Simulation summary

1. AlInN3Sc (P3m1, trigonal): DFT-PBEsol volume 11 Å³/atom
2. SeSnTeZn (R3m, rhombohedral): DFT-PBE volume 29 Å³/atom
3. Cu2GeTe4Zn (I-4, tetragonal), (001)-plane biaxial strain: +0.8%: DFT-PBEsol volume 27 Å³/atom
4. MoNbSe8Ta2 (Imm2, orthorhombic), (010)-plane biaxial strain: +1.2%: PBE+D3(BJ) volume 21 Å³/atom
5. AlNb6Sb (Pm-3, cubic): DFT-PBEsol volume 17 Å³/atom
6. zinc-blende CdSe: PET-OMat-S (machine-learned potential) volume 30 Å³/atom [experimental value: CdSe (P63mc): volume = 28.05 Å³/atom (diffraction)]
7. Mg3Se4Zn (Cmmm, orthorhombic): DFT-PBE volume 21 Å³/atom
8. Mo2NbSc (P2/m, monoclinic): DFT-PBEsol volume 17 Å³/atom